Simulation summary

compound & space group & system & method & remark & result & experiment \\
\hline
ZrNbSe3Te & Pm & +3% biaxial strain in the (001) plane, other dimensions held & optB88-vdW & - & DOS within ~0.4 eV of E$_F$ 0.595 states/eV per atom & - \\
As8Te3 & R-3m & -4.5% biaxial strain in the (0001) plane, other dimensions held & optB88-vdW & - & DOS within ~0.4 eV of E$_F$ 0.244 states/eV per atom & - \\
In$_2$Al$_4$N$_3$P$_3$ & P3m1 & on the lattice of In2Al4N3As3 & WC & - & DOS within ~0.4 eV of E$_F$ 0.056 states/eV per atom & - \\
PdPt$_3$Se$_8$ & R$\bar{3}$ & +1.6% biaxial strain in the (0001) plane & optB88-vdW & - & DOS within ~0.4 eV of E$_F$ 0.637 states/eV per atom & - \\
WTaSSe$_3$ & C2/m & - & rev-vdW-DF2 & - & DOS within ~0.4 eV of E$_F$ 0.528 states/eV per atom & - \\
Nb$_5$Ir$_7$ & Pmm2 & +2.4% uniaxial strain along [010] & r²SCAN & - & DOS within ~0.4 eV of E$_F$ 0.781 states/eV per atom; elastic strain energy 9.307 meV per atom; longitudinal stress in uniaxial tension (+) or compression (−) 8.094 GPa & - \\
CuS & C2/c & - & WC & - & DOS within ~0.4 eV of E$_F$ 0.379 states/eV per atom & - \\
Hf$_9$Ta$_2$NbO$_3$ & P$\bar{3}$m1 & -0.75% uniaxial strain along [0001] & GGA-PBEsol & - & DOS within ~0.4 eV of E$_F$ 0.667 states/eV per atom; elastic strain energy 0.875 meV per atom; longitudinal stress in uniaxial tension (+) or compression (−) -1.987 GPa & - \\
Ag$_3$GeTe$_4$ & Pmn2$_1$ & - & r²SCAN & - & DOS within ~0.4 eV of E$_F$ 0.491 states/eV per atom & - \\
Co$_3$RuNi$_4$Si$_4$ & Cc & - & r2SCAN+rVV10 & doubtful: the cells may be in different spin or electronic states, so their differences needn't come from the stated change & DOS within ~0.4 eV of E$_F$ 0.772 states/eV per atom & - \\
TiVWCo9 & R3m & -3.6% biaxial strain in the (11-20) plane, other dimensions held & GGA-PBEsol & - & DOS within ~0.4 eV of E$_F$ 0.986 states/eV per atom; elastic strain energy 63.90 meV per atom; mean in-plane stress (negative in compression) -28.65 GPa & - \\
WTa$_2$Al$_8$ & C2/m & -3% uniaxial strain along [001], other dimensions held & GGA-PBEsol & - & DOS within ~0.4 eV of E$_F$ 0.378 states/eV per atom; elastic strain energy 11.11 meV per atom; longitudinal stress in uniaxial tension (+) or compression (−) -7.876 GPa & - \\
Ag$_8$In$_3$ & C2/m & +3.6% shear strain between [100] and [010] & LDA & - & DOS within ~0.4 eV of E$_F$ 0.279 states/eV per atom & - \\
MnCu$_4$Sn & R3m & - & r²SCAN & - & DOS within ~0.4 eV of E$_F$ 0.184 states/eV per atom; largest on-site spin moment 4.320 μ_B & MnCu4Sn (F-43m): ordered moment 4.7 μB (for Mn, at 22 K, by neutron diffraction) \\
TaFePt2 & I4/mmm & spins up-up-down & TM & - & DOS within ~0.4 eV of E$_F$ 0.544 states/eV per atom; spin polarization P close to the Fermi level -14.62 %; largest on-site spin moment 2.284 μ_B; ΔE vs. the FM-start solution 65.88 meV per Fe atom & - \\
Nb$_2$MoWPt$_2$Al$_{10}$ & Fmm2 & at 2.5 GPa & GGA-PBEsol & - & DOS within ~0.4 eV of E$_F$ 0.441 states/eV per atom & - \\